Formula	Space group	experimental value	Functional	Result
HfAg2K2S4	C222, orthorhombic	-	hybrid DFT (HSE06)	theoretical band-gap energy 2.81 eV
TaLuPb2O6	R3, rhombohedral	-	DFT (PBE)	cell volume per atom 14.7 Å³ per atom
SnHgSr	P3m1, trigonal	-	DFT (r2SCAN)	cell volume per atom 30.8 Å³ per atom
BeIF	Cmc21, orthorhombic	-	HSE06+D3	E_f -1.96 eV per atom
GeSO3F4	C2	-	DFT (r2SCAN)	ρ 2.94 g/cm3; ΔE vs. competing phases -19 meV per atom; cohesive energy of the solid 4.04 eV per atom
MnCoSi	P-3m1	-	r2SCAN+rVV10	E_f -0.40 eV per atom
BiCsOF2	Pnma, orthorhombic	-	DFT (r2SCAN)	E_f -2.29 eV per atom
zinc-blende MnSe	-	MnSe (F-43m): band gap = 3.4 eV (film)	PBEsol+DMFT at 600 K, paramagnetic	max. local √⟨m_z²⟩ (DMFT) 4.81 Bohr magnetons; largest long-lived local moment along one axis in paramagnetic DMFT 4.8 Bohr magnetons; paramagnetic bandgap E_g calculated with DMFT 2.3 eV